First-principles data

At the DFT (LDA) level, L10 CoPt (P4/mmm) shows an average volume per atom of 12.6 Å^3/atom. In experiments on CoPt (P4/mmm), the volume is 13.34 Å³/atom (diffraction). At the DFT-PBEsol level, Cu2SiSe3 (Cm) (Imm2 order) shows an average volume per atom of 20.4 Å^3/atom. At the DFT (r2SCAN) level, PbSn2Se3 (Immm) (+0.75% biaxial strain in the (001) plane) shows an average volume per atom of 28.2 Å^3/atom. At the CHGNet 0.3.0 (machine-learned potential) level, V2PdAuS4 (P312) (+1% uniaxial strain along [0001]) shows an average volume per atom of 16.5 Å^3/atom. According to SevenNet-l3i5 (machine-learned potential), Y3HfO (Pm-3m) has an average volume per atom of 21.9 Å^3/atom. According to EAM (force field), TiCo6Al6 (Immm) has an average volume per atom of 14.6 Å^3/atom. At the r2SCAN+rVV10 level, ordered TaPdAl0.5In0.5 (P-4m2) shows an average volume per atom of 18.8 Å^3/atom. At the PET-OMAD-S (machine-learned potential) level, Sn3Cd3Se5Te (P4mm) shows an average volume per atom of 25.1 Å^3/atom. At the DFT (r2SCAN) level, In6AsP5 (P31m) shows an average volume per atom of 26.2 Å^3/atom. According to HSE06+D3, In3GaTe2Se2 (R3m) (-2.4% biaxial strain in the (0001) plane) has an average volume per atom of 30.8 Å^3/atom. According to DFT-PBEsol, Ce2Li2O2TeS (Imma) has an average volume per atom of 18.0 Å^3/atom. According to DFT-PBEsol, Ti6MoSb2 (P-62m) has an average volume per atom of 17.7 Å^3/atom. At the hybrid DFT (HSE06) level, Y5HfN6 (C2/m) (at 15 GPa) shows an average volume per atom of 13.0 Å^3/atom. According to GFN1-xTB (tight binding), ordered Al0.8Ga0.2P (I-4) has an average volume per atom of 21.6 Å^3/atom. At the r2SCAN+rVV10 level, FeRh2Al (P4/mmm) shows an average volume per atom of 13.2 Å^3/atom. According to DFT-PBEsol, Ca2N2S (C2/c) has an average volume per atom of 16.8 Å^3/atom. According to DFT (r2SCAN), ordered YAgSe0.75S0.25Te (Pm) has an average volume per atom of 26.9 Å^3/atom. At the PET-OMAD-S (machine-learned potential) level, V4RhPt (F-43m) (+3.6% biaxial strain in the (001) plane) shows an average volume per atom of 13.5 Å^3/atom. According to PET-OMat-S (machine-learned potential), PtFe4Ni3 (C2) (+3% uniaxial strain along [100]) has an average volume per atom of 12.1 Å^3/atom. According to PET-OMat-S (machine-learned potential), SnGe5SeTe5 (Cm) has an average volume per atom of 28.6 Å^3/atom. According to BEEF-vdW, ordered Ta0.8Nb0.2Se2 (Cm) has an average volume per atom of 24.0 Å^3/atom. At the DFT-PBEsol level, EuHg (Pm-3m) shows an average volume per atom of 27.3 Å^3/atom. In experiments on it, the volume is 29.21 Å³/atom (diffraction). At the DFT (r2SCAN) level, BeHg4Se3S2 (Imm2) (at 1 GPa) shows an average volume per atom of 25.0 Å^3/atom. According to PET-OMat-S (machine-learned potential), YCr2Si2 (I4/mmm) (-2% biaxial strain in the (001) plane) has an average volume per atom of 15.7 Å^3/atom.